r2SCAN+rVV10 gives tetragonal ordered Cd0.5Zn0.5S (space group I-42d, tetragonal) a formation energy per atom of -0.87 eV per atom.
As measured, ZnSnP2 (I-42d) has a formation enthalpy of -86.6 kJ/mol. r2SCAN+rVV10 predicts that tetragonal zinc tin diphosphide (space group P-4m2, tetragonal) has a formation energy per atom of -0.26 eV per atom.
r2SCAN gives orthorhombic zirconium niobium molybdenum nitride Zr2Nb2MoN6 (space group Amm2, orthorhombic) (nonmagnetic calculation) a formation energy per atom of -1.41 eV per atom.
r2SCAN predicts that orthorhombic platinum hafnium oxide PtHfO4 (space group Imma, orthorhombic) has a formation energy per atom of -2.16 eV per atom.
HSEsol gives La2YTa3O12 (space group C2/c) a formation energy per atom of -3.43 eV per atom.
vdW-DF3-opt2 predicts that orthorhombic PdSeS (space group P212121, orthorhombic) has a formation energy per atom of -0.28 eV per atom.
r2SCAN predicts that orthorhombic FeMnNS (space group Pna21, orthorhombic) has a formation energy per atom of -0.57 eV per atom.
r2SCAN gives tetragonal intermetallic Mg4NiPt (space group I422, tetragonal) a formation energy per atom of -0.44 eV per atom.
rev-vdW-DF2 predicts that orthorhombic silver telluride AgTe5 (space group Cmcm, orthorhombic) has a formation energy per atom of 0.00 eV per atom.
r2SCAN predicts that rhombohedral titanium vanadium nitride TiVN2 (space group R-3m, rhombohedral) has a formation energy per atom of -1.62 eV per atom.
r2SCAN predicts that orthorhombic copper manganese arsenide (space group Pnma, orthorhombic) has a formation energy per atom of -0.25 eV per atom.
HSE06 predicts that monoclinic Ca2Te7O16 (space group C2, monoclinic) has a formation energy per atom of -1.32 eV per atom.
As measured, GeS2 (P21/c) has a formation enthalpy of -125 kJ/mol (at 298 K, by fluorine bomb calorimetry). r2SCAN+rVV10 predicts that tetragonal germanium(IV) sulfide (space group P-4m2, tetragonal) has a formation energy per atom of -0.36 eV per atom.
PBEsol gives cubic intermetallic TiVRe2 (space group Fm-3m, cubic) a formation energy per atom of -0.39 eV per atom.
r2SCAN gives RhIrP (space group F-43m) a formation energy per atom of -0.67 eV per atom.
HSEsol gives tetragonal Ga4SiSe4 (space group I-4, tetragonal) a formation energy per atom of -0.57 eV per atom.
r2SCAN predicts that Pd3PtI4Br4 (space group P21) has a formation energy per atom of -0.33 eV per atom.
r2SCAN+rVV10 predicts that Na3NbO4 (space group I-43m) has a formation energy per atom of -2.47 eV per atom.
r2SCAN gives orthorhombic TmHF2 (space group Pnma, orthorhombic) a formation energy per atom of -3.20 eV per atom.
optB86b-vdW predicts that triclinic copper indium tin sulfide Cu2In2SnS5 (space group P1, triclinic) has a formation energy per atom of -0.49 eV per atom.
r2SCAN gives Mg5ZnGa2 (space group I4/mcm) a formation energy per atom of -0.11 eV per atom.
r2SCAN+rVV10 gives Na2CuAsS4 (space group Pc) a formation energy per atom of -0.68 eV per atom.
r2SCAN predicts that rhombohedral intermetallic Ca2Zn17 (space group R-3m, rhombohedral) has a formation energy per atom of -0.21 eV per atom.
PBEsol predicts that LiGe (space group Cmcm) has a formation energy per atom of -0.26 eV per atom.